Calculated properties

Formula & Space group & Case & measured & Method & Remark & Result \\
\hline
ScGaCu2O4 & P-3m1 & 1 + 1 superlattice & - & GGA-PBEsol & - & mean electronic relative permittivity 6.064; lattice thermal conductivity across the c axis at 300 K 11.67 W/(m K); long-wavelength refractive index (mean over directions) 2.463 \\
ZrTiSn₂C₄ & P3m1, no. 156 & - & - & r²SCAN & - & volume 15.5 Å³/atom \\
TiRh₂Si & Fmmm, no. 69 & - & - & r²SCAN & - & lattice constant a 5.563 Å; lattice constant b 5.564 Å; lattice constant c 7.027 Å; density 8.606 g/cm³; mean distance to the nearest neighbour 2.637 Å; mean distance from Si to its 12 nearest neighbours 2.685 Å \\
rosiaite-type calcium metaantimonate & - & -4.5% biaxial strain in the (0001) plane, other dimensions held & - & GGA-PBEsol & - & mean electron mass 0.42 m_e \\
CuGeSiP₃ & Cm, no. 8 & - & - & PET-OMAD-S (machine-learned potential) & - & volume 18.3 Å³/atom \\
β-copper mercury iodide & - & -3% uniaxial strain along [001] & - & LDA & - & lowest optical phonon at the zone centre (negative if imaginary) 39.62 cm⁻¹ \\
ZnTlAlSeTe₃ & P1, no. 1 & - & - & HSE & - & calculated smallest direct gap 1.270 eV \\
AgCu₃ & Cmmm, no. 65 & - & - & TM & - & volume 12.8 Å³/atom \\
massicot (lead monoxide) & - & - & a = 5.876, b = 5.476, c = 4.743 Å (diffraction, on the paper's own axes), density 9.6 g/cm³ (β, orthorhombic (massicot)) & r2SCAN+rVV10 & - & lattice constant a 5.930 Å; lattice constant b 5.509 Å; lattice constant c 4.706 Å; density 9.643 g/cm³; mean distance to the nearest neighbour 2.226 Å \\
Mo₂WH₃ & Cmcm, no. 63 & - & - & GGA-PBEsol & - & volume 8.6 Å³/atom \\
Sc₃ZnAl₂ & P4/mmm, no. 123 & - & - & r2SCAN+D3(BJ)+SOC & - & calculated band gap 0.00 eV \\
Sn3Si6C & Imm2 & at 4 GPa & - & HSE03 & - & volume 20.8 Å³/atom \\
infinite-layer CaCuO₂ & - & +1% uniaxial strain along [100] & - & rev-vdW-DF2 & - & lowest optical phonon at the zone centre (negative if imaginary) 100.6 cm⁻¹ \\
TiCuAl₂ & P4/mmm, no. 123 & on the lattice of ScCuAl2 & - & OFR2 & - & calculated band gap 0.00 eV \\
InGaN₂ & P3m1, no. 156 & -2% uniaxial strain along [0001] & In0.5Ga0.5N (alloy, wurtzite, P63mc): band gap 1.75 eV (film, 295 K, optical absorption) & LDA & - & calculated smallest direct gap 0.435 eV \\
YCO3F & P-62m & - & - & r²SCAN & - & density 4.297 g/cm³; mean distance to the nearest neighbour 1.604 Å; lattice constant a 6.874 Å; lattice constant c 4.757 Å; mean distance from Y to its 11 nearest neighbours 2.500 Å \\
CaLaAg₂ & Fm3̄m, no. 225 & - & - & HSE & - & energy of formation -0.30 eV/atom \\
Cd₂Y₆Ga₃Si & I4mm, no. 107 & - & - & HSE & - & volume 23.7 Å³/atom \\
CuAgB₂S₂Se₂ & C2, no. 5 & -0.8% biaxial strain in the (010) plane & - & GGA-PBEsol & - & energy relative to the unstrained cell 0.790 meV/atom; mean in-plane stress, positive in tension -0.995 GPa \\
Sn₃Pb₃Si₂ & P3m1, no. 156 & +1% biaxial strain in the (0001) plane & - & r²SCAN & without LO-TO splitting & top optical phonon 404 cm-1 \\
Sc₃Co₂Ga & P4/mmm, no. 123 & -2.4% uniaxial strain along [001] & - & PET-OMat-S (machine-learned potential) & - & lowest optical phonon at the zone centre (negative if imaginary) 96.32 cm⁻¹ \\
Pd₂PtIn₃ & P3̄m1, no. 164 & - & - & HSE & - & calculated band gap 0.00 eV \\
VS₂ (vanadium disulfide) & R3m, no. 160 & -3.6% uniaxial strain along [1-100] & - & PBEsol+DMFT & - & largest lasting moment of a d shell in the paramagnet 0.443 μB; largest instantaneous moment of a d shell 1.800 μB; mass enhancement of the quasiparticles 1.452 \\
CsRbAuAs & Ama2, no. 40 & - & - & r²SCAN & - & energy of formation -0.61 eV/atom \\